Computed values

At the B3LYP level, L21 Ni2MnGa shows a magnetic moment per atom of 1.36 μB/atom. When it is measured, the saturation moment per atom is 1.04 μB (L21, spontaneous magnetisation at 4.2 or 5 K).
According to BEEF-vdW, K4Si23 clathrate has a volume per atom of 20.5 A^3/atom. In experiments on K4Si23 (Pm-3n), the volume is 20.24 Å³/atom (diffraction).
According to PBE+D3, Fe4O5 (Cmcm) (remark: D3 may have made this false; in its own antiferromagnetic order) has a magnetic moment per atom of 0.00 μB/atom.
According to r2SCAN meta-GGA, Bi2Mo2O9 (P21/c) has an E_coh of 5.04 eV/atom.